Computed values

formula; symmetry; system; functional; remark; result; expt.
ilmenite-type manganese metagermanate; -; +2% uniaxial strain along [0001]; PBE; -; magnetic moment 0.0 μB/atom; -
zinc blende aluminium nitride; -; -; PBEsol; -; computed band gap 3.2 eV; band gap = 5.4 eV (zincblende, 0 K)
Mo2S3Se; -; 2D sheet; PBEsol; -; electron effective mass 0.53 m_e; -
rock salt cerium monotelluride; -; -; SCAN; "doubtful: the cell isn't fully relaxed; without LO-TO splitting"; highest zone-center phonon 159 cm-1; -
CdNiSeTe; No. 8; -; PBEsol; -; volume 25 Å³/atom; -
19H-carborundum; -; +1.5% biaxial strain in the (0001) plane; PBE; -; "energy relative to the unstrained cell 8.008 meV/atom; mean in-plane stress, positive in tension 8.167 GPa"; -
Ca4Ni2O7; Cmce; -; PBE+U; -; volume 12 Å³/atom; -
GeBi2Te4; I-4m2; -; LDA; -; "density 7.479 g/cm³; mean distance to the nearest neighbour 2.981 Å; lattice constant a 6.096 Å; lattice constant c 11.96 Å; mean distance from the Bi site to its 6 nearest neighbours 3.067 Å"; GeBi2Te4 (hexagonal, R-3m): density = 7.54 g/cm³ (experimental density)
rubidium cobalt hafnium fluoride (Rb2Co3HfF12); No. 166; -; PBE+U; -; magnetic moment 0.2 μB/atom; -
cadmium tin sulfide (CdSnS2); No. 99; -; MACE-MPA-0 (machine-learned potential); doubtful: it includes the strain energy of another functional's geometry; formation energy -0.3 eV/atom; -
CaSi2; P4132; -; PET-OMAD-S (machine-learned potential); -; volume 21 Å³/atom; CaSi2 (P-3m1): volume = 22.25 Å³/atom (diffraction)
ZrTiSe2Te2; No. 10; -1.6% biaxial strain in the (001) plane; PBE+D3(BJ); -; "lattice constant a 6.165 Å; lattice constant b 3.617 Å; lattice constant c 6.459 Å; density 6.370 g/cm³; mean distance to the nearest neighbour 2.654 Å; shortest distance from Se to its first shell of neighbours 2.589 Å"; -
B1 hafnium(III) nitride; -; -; PBE; -; bulk modulus 272 GPa; bulk modulus = 306 GPa (rock salt, from single-crystal elastic constants)
SnSi6C7; I-4m2; -1% biaxial strain in the (001) plane; PET-OMat-S (machine-learned potential); -; volume 11 Å³/atom; -
CaCl2-type calcium dibromide; No. 58; -; PET-OMAD-S (machine-learned potential); -; volume 32 Å³/atom; volume = 32.74 Å³/atom (diffraction)
In3GaAsSb3; Cm; +1.5% uniaxial strain along [100], other dimensions held; LDA; -; computed band gap 0.0 eV; -
Hf4Ge3Sn; No. 160; -; SCAN; -; density of states within about 0.2 eV of the Fermi level 0.401 states/eV per atom; -
PbSnSSe; No. 160; +1.6% biaxial strain in the (0001) plane, other dimensions held; LAK; doubtful: it relaxed to a cell whose proportions differ from the given one's by over 8%; "energy relative to the unstrained cell 4.205 meV/atom; mean in-plane stress, positive in tension 1.370 GPa"; -
barium titanium lead oxide (Ba2TiPbO6); No. 123; -; SevenNet-l3i5 (machine-learned potential); -; elastic constant C44 73.16 GPa; -
ilmenite sodium metaantimonate; No. 148; -; CHGNet 0.3.0 (machine-learned potential); -; bulk modulus 62 GPa; -
Si2CGe; No. 122; -; LDA; -; lowest optical phonon at the zone centre (negative if imaginary) 155.1 cm⁻¹; -
intermetallic PtAgCuAl; No. 47; +1% uniaxial strain along [010]; TPSS; -; "density of states within about 0.2 eV of the Fermi level 0.359 states/eV per atom; mean Fermi velocity 7.340 10⁵ m/s"; -
GaAl2As2Sb; Cm; -; PBE; -; "lattice constant a 13.82 Å; lattice constant b 4.173 Å; lattice constant c 5.894 Å; density 4.268 g/cm³; mean distance to the nearest neighbour 2.516 Å; β of the conventional cell 115.2 °"; -
Ge5SiN8; No. 216; -; HSE06@PBE; -; computed band gap 3.2 eV; -